We ran HSE06 on a (10-11)-oriented surface of AgPt2 (P-3m1) (13.6 Å slab) and found that its calculated energy band gap is 0.0 eV.
We ran PBEsol on a (010)-oriented surface of Sn3PdPt2La2Ca (Amm2) (13.1 Å slab) and found that its electronic density of states near the Fermi level (within about 0.2 eV) is 0.497 states/eV per atom.
We ran HSE06 on RaCoN3 (C2/m) and found that its calculated energy band gap is 0.7 eV.
We ran PBEsol+DMFT on As substituting for Ge in orthorhombic copper germanate (site fraction 1/8) (remark: not the ground state) and found that its maximum long-time d-shell magnetic moment in the paramagnetic phase is 0.849 μ_B and its largest instantaneous d-electron local moment is 0.941 μ_B.
We ran r²SCAN on Na substituting for Li in BaLiBO3 (P2_1/c) (site fraction 1/4) and found that its calculated largest energy gap near the Fermi level is 4.949 eV and its calculated energy separation between the highest filled and lowest empty states is 4.949 eV.
When a sheet of SnO (Pca21) (2 layers) is calculated with EV93, the calculated Eg (direct) is 2.329 eV. Experimentally, bulk SnO (P4/nmm) has a smallest direct gap of 2.5 eV.
We ran HISS on a (001)-oriented surface of Au2Ni (C2/m) (13.4 Å slab) and found that its calculated energy band gap is 0.0 eV.
We ran EAM (force field) on NiPt5Fe6 (Immm) and found that its bulk modulus is 194 GPa.
When S substituting for Te in hexagonal cadmium telluride (site fraction 1/18) is calculated with PBEsol, the ΔE_sub is -0.3 eV.
When W substituting for Cu in CuAlTe2 (I-42d) (1 in 8) is calculated with PBEsol, the ΔE_sub is 4.9 eV.
We ran PBEsol on a neutral vacancy on the Ba sublattice (site 1 of 2) in CuAgBa2 (R3m) (28 atoms per supercell, pure elements as reference) and found that its E_form is 1.9 eV.
We ran r²SCAN on a neutral vacancy on the Al sublattice in SnAlV6 (Pm-3) (32 atoms per supercell, pure elements as reference) and found that its E_form is 4.3 eV.
We ran WC on a (001)-oriented surface of Pt2La5 (C2/c) (7.2 Å slab) and found that its workfunction is 2.1 eV.
When Y substituting for Sc in Sc2LuLaO6 (Imm2) (site fraction 1/6) is calculated with PET-OMat-S (machine-learned potential), the ΔE_sub is 0.5 eV.
We ran r²SCAN on a (110)-oriented film of Zr3Se (~8 Å thick, outermost Zr replaced by Ti) and found that its net spin moment is 0.5 μB per atom.
When Zr3Hf2ScN6 (C2/m) is calculated with HSE06, the calculated energy band gap is 0.0 eV.
We ran MACE-MPA-0 (machine-learned potential) on a neutral S antisite on the Mo site (next to 4 S and 2 Se) in Mo3Nb2S7Se3 (Cm) (45 atoms per supercell, pure elements as reference) (remark: doubtful: it includes the strain energy of another functional's geometry) and found that its E_form is 4.6 eV.
We ran vdW-DF-C09 on a (001)-oriented surface of Cu8Co (I4/mmm) (7.1 Å slab) (remark: doubtful) and found that its workfunction is 4.5 eV.
We ran PBEsol on SnHgAg2Se4 (Pmn2_1) and found that its volume per atom is 27 Å^3/atom. As measured, it has a volume of 27.13 Å³/atom (diffraction).
We ran r²SCAN on a (100)-oriented surface of InBi (indium bismuthide) (I4/m) (12.0 Å slab) and found that its E_surf is 0.3 J/m².
We ran LDA on a neutral Bi antisite on the S site (site 2 of 3) in a sheet of Bi5SbS3Te6 (30-atom supercell) (remark: doubtful) and found that its cell spin magnetic moment is 0.000 μ_B and its maximum local spin moment is 0.000 μ_B.
We ran PBEsol on InAl2Cu2Ni2 (Amm2) and found that its formation energy per atom is -0.2 eV atom⁻¹.
We ran TASK on a sheet of SnPtSSe3 (Cm) (2 layers) (remark: doubtful) and found that its IP is 6.0 eV.
We ran PBEsol on Sc substituting for Cu (site 1 of 2) in kesterite CZTSe (I-4) (site fraction 1/10) (remark: doubtful) and found that its ΔE_sub is -1.7 eV.
When Co substituting for Cu in Cu3Au (P6_3/mmc) (site fraction 1/18) is calculated with r²SCAN+rVV10 (remark: doubtful), the electronic density of states near the Fermi level (within about 0.4 eV) is 0.337 states/eV per atom and the cell spin magnetic moment is 1.814 μ_B.
When Sn4Pt3 (C2/m) is calculated with LDA, the electronic density of states near the Fermi level (within about 0.2 eV) is 0.322 states/eV per atom.
When a free-standing 2D crystal of Ti2ZrHfSe8 (C2/m) (N = 2 layers) is calculated with HSE06+D3(BJ), the calculated Eg (direct) is 0.511 eV.
We ran vdW-DF-cx on a (001)-oriented surface of NbRhO4 (P2/c) (12.8 Å slab) and found that its EA is 5.6 eV.
We ran HSE06 on a (110)-oriented surface of B27 titanium monosilicide (7.9 Å slab) and found that its calculated energy band gap is 0.0 eV. In experiments on bulk TiSi (Pnma), the band gap is 0 eV (metallic, no gap).
When As substituting for Se (site 2 of 3) in Ba2Se3S (P1) (1 in 18) is calculated with WC (remark: doubtful: it includes the strain energy of another functional's geometry), the ΔE_sub is 1.3 eV.
We ran PET-OMat-S (machine-learned potential) on TiPtPdAu (I-4m2) and found that its formation energy per atom is -0.6 eV atom⁻¹.
We ran BEEF-vdW on a (101)-oriented surface of Zn5NbHf4 (P4/mmm) (13.0 Å slab) and found that its electronic density of states near the Fermi level (within about 0.2 eV) is 0.783 states/eV per atom.